## intermetallic Sr2RhCu3Sn4 [P-4m2, #115]
r2SCAN results
mean Bader basin volume (Sr): 19.4 Å³
mean Bader basin volume (Rh): 23.5 Å³
mean Bader basin volume (Cu): 18.4 Å³
mean Bader basin volume (Sn): 26.2 Å³

## CaRhBi3 [Amm2]
r²SCAN+rVV10 results
nearest neighbours (Rh–Bi): 2.77 Å
nearest neighbours (Ca–Rh): 3.20 Å

## intermetallic LaPdBi [P63/mmc, #194]
r²SCAN+rVV10 results
interband ε2 (0.5 eV): 3.7
interband ε2 (0.75 eV): 2.0
interband ε2 (1 eV): 3.0
interband ε2 (1.25 eV): 39
interband ε2 (1.5 eV): 27
interband ε2 (2 eV): 20

## sodium tungsten oxide (Na4WO5) [P-1, #2]
r2SCAN results
bulk modulus: 70 GPa

## cesium calcium cerium sulfide (Cs2CaCe2S6) [C2/m, #12]
r²SCAN+rVV10 results
field gradient Vzz (Cs): -12.5 ×10²¹ V/m²
field gradient's asymmetry (Cs): 0.15
quadrupole coupling size (Cs): 1.04 MHz
highest NQR line (Cs): 0.222 MHz
field gradient Vzz (Ca): 1.40 ×10²¹ V/m²
field gradient's asymmetry (Ca): 0.25

## Ti3Se3S [P63/m]
r2SCAN results
plasma frequency: 1.74 eV
rms Fermi velocity: 2.92 ×10⁵ m/s
resistivity times mean free path: 50.2 ×10⁻¹⁶ Ω m²
lowest plasma frequency: 1.54 eV
highest plasma frequency: 1.83 eV
resistivity times mean free path along best axis: 45.4 ×10⁻¹⁶ Ω m²

## calcium lanthanum copper germanide (CaLaCuGe3) [Fmmm, #69]
r2SCAN results
shear modulus: 48.5 GPa
Young's modulus: 119 GPa
Poisson ratio: 0.23
density: 5.78 g/cm³
hydrostatic bulk modulus: 71.6 GPa
universal anisotropy index: 0.18

## barium chromium fluoride (BaCrF6) [C2/m, #12]
r²SCAN+U results
gap slope with pressure: -10.1 meV/GPa
calculated gap slope with log volume: 0.60 eV
calculated least direct gap slope with log volume: 0.60 eV
log moment slope with log volume: 0.08
hydrostatic bulk modulus: 59.1 GPa

## ScHfPTe [R3m]
r2SCAN results
calculated band gap with spin-orbit coupling: 0.00 eV

## chalcopyrite cadmium silicon phosphide
GW (G0W0 from r²SCAN) results
calculated band gap: 2.2 eV
expt.: band gap 2.2 eV

## Sc4As2TeSe [P2/m, #10]
r2SCAN results
states at the Fermi level per eV per atom of its element (Sc 3d): 0.80
states at the Fermi level per eV per atom of its element (As 4s): 0.004
states at the Fermi level per eV per atom of its element (As 4p): 0.057
states at the Fermi level per eV per atom of its element (Te 5s): 0.003
states at the Fermi level per eV per atom of its element (Te 5p): 0.082
states at the Fermi level per eV per atom of its element (Se 4p): 0.068

## Sr3Ce2UAs6 [C2/m]
r²SCAN+rVV10 results
mean Bader charge (Sr): 1.43 e
mean Bader charge (Ce): 1.68 e
mean Bader charge (U): 1.77 e
mean Bader charge (As): -1.57 e